Calculated properties

According to rVV10, trigonal Sn2HfS2Se4 (space group P3m1, no. 156) (remark: without LO-TO splitting) has a highest zone-center phonon of 302 cm-1.
At the PET-OMat-S (machine-learned potential) level, tetragonal Al5HfTaTi (space group P4/mmm, no. 123) shows a shear modulus (Hill average) of 63.29 GPa, a Young's modulus (Hill average) of 160.2 GPa, an elastic constant C11 of 169.6 GPa, an elastic constant C12 of 97.28 GPa, an elastic constant C13 of 81.06 GPa and an elastic constant C33 of 169.5 GPa.
At the PET-MAD-S 1.6 (machine-learned potential) level, CdHgZn2Se4 (space group P-42m) shows a formation energy of -0.68 eV/atom.
At the DFT (PBEsol) level, hexagonal VTiTa4N6 (space group P-6, no. 174) shows a formation energy of -1.38 eV/atom.
According to MS2, cubic PtYLiSi (space group F-43m, no. 216) has a volume of 16.5 Å³/atom.
At the optB86b-vdW level, cubic Y4NO3 (space group Pm-3m, no. 221) shows a volume of 13.9 Å³/atom.
According to LDA (VWN), rhombohedral Ir3CoNb2 (space group R-3m, no. 166) has a density of states within about 0.2 eV of the Fermi level of 1.353 states/eV per atom and a largest spin moment on one atom of 0.000 μB.
At the HSE06 hybrid DFT level, In3AsSb2 (space group I-4m2) shows a volume of 32.8 Å³/atom.
According to BEEF-vdW, ZrRuRhGa (space group F-43m) has a bulk modulus of 183 GPa.
According to HSE06 hybrid DFT, antiperovskite HgMn3N (space group Pm-3m, no. 221) (remark: not the ground state) has a calculated band gap of 0.00 eV.
According to r2SCAN meta-GGA, hexagonal AlBaBO3F2 (space group P63/m, no. 176) has a lattice constant a of 4.886 Å, a lattice constant c of 9.375 Å, a density of 4.473 g/cm³ and a mean distance to the nearest neighbour of 1.728 Å. When it is measured, a = 4.882, c = 9.398 Å (diffraction).
According to DFT-LDA, rhombohedral Pt2Ti2GeSi (space group R3m, no. 160) has a hole mass (harmonic mean over directions) of 0.706 m_e, a shear modulus (Hill average) of 71.06 GPa, a Young's modulus (Hill average) of 188.7 GPa, an elastic constant C11 of 291.8 GPa and an elastic constant C12 of 135.8 GPa.
At the r2SCAN+SOC level, trigonal Ru2Nb3HfN6 (space group P3m1, no. 156) shows a formation energy of -0.57 eV/atom.
At the DFT (PBEsol) level, tetragonal VTlCs2Se4 (space group I-42m, no. 121) shows a static dielectric constant of 12.4.
According to HSE06 hybrid DFT, trigonal Bi3Sb2Se (space group P-3m1, no. 164) (same cell size and shape as Bi3Sb2Te) has a calculated band gap of 0.00 eV.
According to MS-PBEl, Zr2N (space group Pnnm) has a formation energy of -1.23 eV/atom.